Simulation summary

1. In3 La9 N2 (space group #164), Sn substitutional on In (site 2 of 2), 1 of 6 replaced: DFT-r2SCAN a 7.270 Å, cell length c 8.899 Å, average of the 12 shortest interatomic distances from the doping site 3.629 Å, ΔV/V (per-atom volumes) -0.469 %
2. Ga3AlAs3Sb (space group R3m): DFT-r2SCAN a 4.097 Å, cell length c 80.28 Å
3. ErMn2Si2 (space group I4/mmm): DFT-PBEsol a 3.833 Å, cell length c 10.20 Å, theoretical density 7.387 g/cm3, mean NN distance 2.462 Å, minimum nearest-neighbour distance 2.334 Å [experiment: a = 3.896, c = 10.415 Å]
4. Bi1 K1 P2 S6 (space group #4), Se substitutional on S (site 2 of 6), 1 of 24 replaced: DFT-HSE06 a 6.729 Å, b 7.727 Å, cell length c 10.06 Å, mean nearest-neighbor distance d<sub>NN</sub> of the dopant site 2.182 Å, ΔV/V (per-atom volumes) 0.819 %
5. Ir1 Mg3 Y4 (space group #123): DFT-r2SCAN a 3.595 Å, cell length c 15.83 Å
6. Cu3 Sn1 (space group #194), Ta substitutional on Cu, 1 of 18 replaced: DFT-r2SCAN a 5.571 Å, cell length c 4.300 Å, average of the 12 shortest interatomic distances from the doping site 2.761 Å, ΔV/V (per-atom volumes) 2.987 %
7. Al12 Co1 Mn1 (space group #38): DFT-r2SCAN a 8.681 Å, b 7.402 Å, cell length c 6.436 Å
8. Mo5 Nb1 Ti2 (space group #139), Zr substitutional on Nb, 1 of 4 replaced: DFT-r2SCAN a 6.347 Å, cell length c 6.336 Å, average of the 8 shortest interatomic distances from the doping site 2.783 Å, ΔV/V (per-atom volumes) 0.631 %
9. Al3 Ga2 Pt1 Sc3 (space group #189): DFT-r2SCAN a 6.677 Å, cell length c 4.109 Å, theoretical density 5.761 g/cm3, mean NN distance 2.669 Å, minimum nearest-neighbour distance 2.593 Å
10. Sc6InN7 (space group I4/mmm): DFT-r2SCAN a 3.195 Å, cell length c 31.74 Å
11. Hf4 S1 Se9 Ta1 (space group #1): r2SCAN+D3(BJ) a 3.676 Å, b 7.208 Å, cell length c 14.16 Å
12. ScCuSe2 (space group P3m1): DFT-HSE06 a 3.919 Å, cell length c 6.388 Å, theoretical density 5.206 g/cm3, mean NN distance 2.482 Å, mean Se–neighbor distance (3 nearest neighbors) 2.518 Å [experiment: ScCuSe2 (trigonal, P-3): density = 5.39 g/cm³ (X-ray)]
13. NiCuSn2 (space group P-3m1), Pb substituting for Sn, 1 in 18: DFT-r2SCAN a 4.027 Å, cell length c 5.071 Å, average of the 6 shortest interatomic distances from the doping site 2.700 Å, ΔV/V (per-atom volumes) 0.586 %
14. kesterite Cu<sub>2</sub>ZnSnSe<sub>4</sub>, Bi substitutional on Sn, 1 of 4 replaced: DFT-r2SCAN a 5.724 Å, cell length c 11.44 Å, average of the 4 shortest interatomic distances from the doping site 2.759 Å, ΔV/V (per-atom volumes) 1.301 %
15. O6 Pb3 Sn1 (space group #148): DFT-r2SCAN a 5.930 Å, cell length c 14.19 Å
16. Rh5 V3 (space group #38): DFT-r2SCAN a 4.290 Å, b 5.396 Å, cell length c 9.273 Å [experiment: a = 4.32, b = 5.42, c = 9.276 Å (on the paper's own axes)]
17. Cu2 Sr2 Zn1 (space group #12), Li substitutional on Cu, 1 of 14 replaced: DFT-r2SCAN a 7.426 Å, b 9.580 Å, cell length c 4.294 Å, average of the 3 shortest interatomic distances from the doping site 2.599 Å, ΔV/V (per-atom volumes) 1.072 %
18. alpha-cristobalite GeO2 (space group P41212): DFT-r2SCAN a 4.981 Å, cell length c 7.102 Å, theoretical density 3.944 g/cm3, mean NN distance 1.749 Å, minimum nearest-neighbour distance 1.749 Å [experiment: a = 4.99, c = 7.06 Å (α-cristobalite type); GeO2 (phase not stated): density = 4.25 g/cm³]
19. Ce1 Si2 (space group #141): DFT-r2SCAN a 4.108 Å, cell length c 14.05 Å, theoretical density 5.496 g/cm3, mean NN distance 2.606 Å, minimum nearest-neighbour distance 2.353 Å [experiment: a = 4.156, c = 13.84 Å (diffraction), density = 5.41 g/cm³]
20. Co11 Pd3 (space group #156), Zn substitutional on Co (site 9 of 11), x_Zn = 3.03%: DFT-PBEsol a 2.555 Å, cell length c 28.50 Å, average of the 12 shortest interatomic distances from the doping site 2.559 Å, ΔV/V (per-atom volumes) 0.531 %
21. Co2 Fe1 Ni4 (space group #160): DFT-PBEsol a 2.452 Å, cell length c 42.34 Å, theoretical density 9.233 g/cm3, mean NN distance 2.449 Å, minimum nearest-neighbour distance 2.441 Å
22. K2BeO2 (space group P21/c), N substituting for O (next to 1 Be), 1 in 16: DFT-PBEsol a 7.049 Å, b 5.759 Å, cell length c 10.48 Å, mean nearest-neighbor distance d<sub>NN</sub> of the dopant site 1.591 Å, ΔV/V (per-atom volumes) 0.987 %
23. ordered Ga<sub>0.4</sub>Al<sub>0.6</sub>N (space group #139): DFT-r2SCAN a 2.909 Å, cell length c 20.60 Å
24. K3H2F (space group I4/mmm), O substituting for F, 1 in 9: DFT-r2SCAN a 3.906 Å, cell length c 16.54 Å, average of the 6 shortest interatomic distances from the doping site 2.776 Å, ΔV/V (per-atom volumes) 0.470 %
25. RbLiCl2 (space group Cmcm): DFT-r2SCAN a 4.126 Å, b 14.45 Å, cell length c 7.188 Å
26. I1 O1 Rb3 (space group #194), Br substitutional on I, 1 of 6 replaced: DFT-r2SCAN a 7.726 Å, cell length c 6.983 Å, average of the 18 shortest interatomic distances from the doping site 4.266 Å, ΔV/V (per-atom volumes) -1.564 %
27. Pt2Te3 (space group R-3c), Pb substituting for Pt, 1 in 12: DFT-r2SCAN a 6.983 Å, cell length c 18.45 Å, average of the 6 shortest interatomic distances from the doping site 3.096 Å, ΔV/V (per-atom volumes) 3.542 %
28. K2NiF4-type Sr<sub>2</sub>TiO<sub>4</sub>, Lu substitutional on Sr, 1 of 10 replaced: DFT-r2SCAN a 3.887 Å, cell length c 12.50 Å, average of the 9 shortest interatomic distances from the doping site 2.540 Å, ΔV/V (per-atom volumes) -0.767 %
29. Ge1 Rh1 Te3, nanosheet: DFT-r2SCAN a 6.817 Å, vertical height h between the lowest and highest atoms 3.251 Å
30. Al1 Ir1 Mn1 Nb1 (space group #216): DFT-PBEsol a 6.056 Å, theoretical density 10.98 g/cm3, mean NN distance 2.622 Å, minimum nearest-neighbour distance 2.622 Å
31. ordered In<sub>0.2</sub>Al<sub>0.8</sub>As<sub>0.6</sub>Sb<sub>0.4</sub> (space group #5): DFT-HSE06 a 13.22 Å, b 5.944 Å, cell length c 9.386 Å, theoretical density 4.376 g/cm3, mean NN distance 2.523 Å, angle between the a and c axes of the conventional cell 134.7 °
32. monoclinic WO3 (space group P21/c), Sc substituting for W (site 1 of 2), 1 in 8: DFT-PBEsol a 7.712 Å, b 7.645 Å, cell length c 10.92 Å, average of the 6 shortest interatomic distances from the doping site 2.042 Å, ΔV/V (per-atom volumes) 3.908 %